First-principles data

Calculations on tetragonal HfBeBi (No. 129) with r2SCAN+rVV10 yield a formation energy from the elements of 0.2 eV per atom.

Calculations on Ru: the Ru(0001) surface with 1 Cu, 1 O and 1 H added, structure 2b9a32 with PBEsol yield an energy relative to the initial configuration of -2.11 eV.

Calculations on SnSe, doped with 10^17.5 cm⁻³ Li, grown at 450 °C with anion share 1 with r2SCAN (remark: in holes, at the solubility limit) yield a log10 doping limit (cm⁻³) of 20.06.

Calculations on ilmenite-type potassium metaantimonate with vdW-DF3-opt2 yield a volume per atom of 16 Å³/atom. Experimentally, it has a volume of 15.11 Å³/atom (diffraction).